Computed values

[EAM (force field)] TaTi [#65], +1.2% [100] uniaxial strain (remark: without LO-TO splitting): highest zone-center phonon frequency = 241 cm⁻¹
[MACE-MPA-0 (machine-learned potential)] δ-WN [P-6m2], at 10 GPa: volume = 9.7 Å³ per atom [experiment: WN (P-6m2) at ambient pressure: volume = 10.23 Å³/atom (diffraction)]
[HSE06@PBE] Al2Ge4O11 [P-1], +1% uniaxial strain along [010]: calculated band gap = 4.21 eV
[PET-OMat-S (machine-learned potential)] AlGa4P5 [#44], biaxially strained by -1% in the (010) plane: volume = 20.6 Å³ per atom
[GGA-PBE] Al5As2Sb3 [R3m]: hole mass (harmonic mean over directions) = 0.199 m_e
[PW91] Al2GaInAs3Sb [#4], at 6 GPa: volume = 24.5 Å³ per atom
[GGA-PBEsol] CaAgAs [P63/mmc], +2% uniaxial strain along [11-20]: energy relative to the unstrained cell = 2.467 meV/atom, uniaxial stress, positive in tension = 2.017 GPa
[r²SCAN] silver carbonate (Ag2CO3) [#11], -0.8% [010] uniaxial strain: mean electron effective mass = 0.73 electron masses